Calculated properties

Ti4GaC2As (P-6m2), Nb substituting for Ti (site 2 of 2), 1 in 16; r²SCAN; substitutional energy: 0.27 eV
cubic intermetallic Ca₂AuAg (Fm3̄m), neutral gold vacancy defect, 32-atom cell, from the pure elements; GGA-PBEsol; E_form: 1.71 eV
TaRh (P2/m); r²SCAN; a-axis lattice constant: 4.838 Å; cell parameter along the b axis: 2.834 Å; c-axis length: 7.114 Å; mass density: 15.03 g/cc; average nearest-neighbor distance: 2.742 Å; angle β between the conventional lattice vectors a and c: 105.2 deg
(010)-oriented monoclinic sodium bismuth niobium oxide NaBi₂NbO₆ surface (P2₁/c), 6.0 Å film; MACE-MPA-0 (machine-learned potential); surface energy σ: 0.44 J/m²
(101̄0)-oriented hexagonal intermetallic Ni₅Al surface (P6̄2m), 11.2 Å film; HISS (remark: doubtful: it includes the strain energy of another functional's geometry); surface energy σ: 1.20 J/m²
orthorhombic intermetallic NiPd₄Ag₃ (Fmmm); MACE-MPA-0 (machine-learned potential); isotropic aggregate VS: 1.886 km s⁻¹; ΘD (elastic): 251.7 K
rhombohedral Ga₄AlP₂Sb₃ (R3m), cadmium on the gallium site (site 3 of 4), 1 in 16; rMS-RPBEl; calculated highest occupied to lowest unoccupied eigenvalue gap: 0.000 eV
hexagonal yttrium indium oxide (P6₃cm), gadolinium on the yttrium site (site 2 of 2), 1 in 6; HSE; calculated largest Eg near the Fermi energy: 3.526 eV; calculated highest occupied to lowest unoccupied eigenvalue gap: 3.526 eV; total spin moment ms of the cell: 7 Bohr magnetons; largest atomic spin magnetic moment: 6.941 Bohr magnetons; vs experiment: undoped YInO3 (P63cm): band gap = 3.8 eV (powder, diffuse reflectance edge)
monoclinic Cd₃Zn₅S₂Te₆ (Cm), neutral cadmium vacancy defect (next to 4 Te), 32-atom cell; r²SCAN; calculated largest Eg near the Fermi energy: 0.820 eV; calculated highest occupied to lowest unoccupied eigenvalue gap: 0.000 eV
hexagonal intermetallic Y₂Ni₃Cu (P6₃/mmc); PET-OMat-S (machine-learned potential) (remark: without LO-TO splitting); highest phonon wavenumber at q = 0 (without LO–TO splitting): 235 1/cm
monoclinic ordered Zr₀.₅Ti₀.₅Te₂ (P2/m); SCAN+rVV10; electronic DOS in a window of about ±0.4 eV centered on the Fermi energy: 0.407 states/eV per atom
tetragonal ordered Hf₀.₅Ti₀.₅N (I4₁/amd), neutral titanium vacancy defect, 32-atom cell; r²SCAN; average outward relaxation of the first-neighbor shell around the defect: 0.091 Å; greatest distance moved by any host atom: 0.095 Å
(100)-oriented orthorhombic ordered In₀.₈Ga₀.₂Te surface (Immm), 8.6 Å film; HSE; electronic DOS in a window of about ±0.2 eV centered on the Fermi energy: 0.288 states/eV per atom
(110)-oriented tetragonal intermetallic MnFe₃Ni surface (I4mm), 7.9 Å film; GGA-PBEsol; net magnetic moment μ: 1.85 μB/atom
orthorhombic barium metaniobate (Pbam), germanium on the oxygen site (site 3 of 3), 8.33% Ge; HLE17 (remark: doubtful: the moment doesn't fit the electron count, so bands are partly filled on this k-mesh); calculated largest Eg near the Fermi energy: 0.908 eV; calculated highest occupied to lowest unoccupied eigenvalue gap: 0.000 eV; vs experiment: undoped BaNb2O6 (C2221): band gap = 3.84 eV (powder, diffuse reflectance)
triclinic intermetallic NiPd₅Sn₈ (P1); r²SCAN; enthalpy of formation: -0.38 eV per atom
double perovskite NaMgLaTeO₆, niobium on the tellurium site, 1 in 4; GGA-PBEsol (remark: doubtful: the moment doesn't fit the electron count, so bands are partly filled on this k-mesh); total spin moment ms of the cell: 0.750 Bohr magnetons; largest atomic spin magnetic moment: 0.110 Bohr magnetons
intermetallic PdCu₄Zn₅, (110)-oriented film, about 8 Å thick, with Cd for the outermost Zn; r²SCAN; electron work function: 4.36 eV
Cr23C6 (Fm-3m); LDA; electronic DOS in a window of about ±0.4 eV centered on the Fermi energy: 0.812 states/eV per atom
rhombohedral intermetallic Nb₂Cr₃Al (R3̄m), neutral niobium on the chromium site, 24-atom cell, from the pure elements; SevenNet-l3i5 (machine-learned potential); E_form: 0.85 eV
rhombohedral CdAl₄P₄Se (R3m); HSE; calculated largest Eg near the Fermi energy: 2.269 eV; calculated highest occupied to lowest unoccupied eigenvalue gap: 2.269 eV
intermetallic VRu, (110)-oriented film, about 13 Å thick, with Cu for the outermost Ru; GGA-PBEsol; average nearest-neighbor distance: 2.527 Å; out-of-plane distance between the outermost atoms: 10.68 Å; nearest-neighbour separation between a substitutional atom and the host film: 2.552 Å
BaSrTl2I6 (R3), neutral Sr-on-Tl antisite (site 2 of 2), 30-atom cell, from the pure elements; r²SCAN+D3(BJ)-ATM (remark: doubtful: it includes the strain energy of another functional's geometry); E_form: -1.37 eV
rhombohedral intermetallic Hf₂Cr₃Al (R3̄m), neutral aluminum vacancy defect, 24-atom cell; rMS-RPBEl; electronic DOS in a window of about ±0.4 eV centered on the Fermi energy: 1.198 states/eV per atom
tetragonal intermetallic Sc₅Pt₄Sn (P4/mmm), hafnium on the scandium site (site 3 of 3), 1 in 20; PET-OMAD-S (machine-learned potential); substitutional energy: 0.68 eV
NaSe (P63/mmc), (11-20) surface, 9.3 Å film; HISS; calculated minimum direct energy gap: 2.099 eV
(100)-oriented tetragonal potassium sodium niobium selenide K₂NaNbSe₄ surface (I4̄2m), 8.0 Å film; HSE (remark: doubtful: the cells may differ in a second way, such as a distortion that only some of them made, so their differences needn't come from the stated change); calculated energy band gap: 2.63 eV
(100)-oriented tetragonal intermetallic PdCuIn₄ surface (I422), 13.2 Å film; HSE; calculated energy band gap: 0.00 eV
rhombohedral intermetallic Ti₃Nb₂Al₂ (R3̄m); PET-OMAD-S (machine-learned potential); enthalpy of formation: -0.22 eV per atom
triclinic Cu₄NiSi₂S₇ (P1); HSEsol; largest atomic spin magnetic moment: 1.427 Bohr magnetons
tetragonal intermetallic ScAuIn₅ (P4/mmm); GGA-PBEsol; electronic DOS in a window of about ±0.4 eV centered on the Fermi energy: 0.452 states/eV per atom
ZrNi4In (F-43m), Sn substituting for In, 25% Sn; SCAN; electronic DOS in a window of about ±0.4 eV centered on the Fermi energy: 0.798 states/eV per atom